Simulation summary

SCAN+rVV10 predicts that Pt3Ga in Fmmm, No. 69 has a cell volume per atom of 15 Å³ per atom. In the lab, Pt3Ga (P4/mbm) shows a volume of 14.76 Å³/atom (diffraction).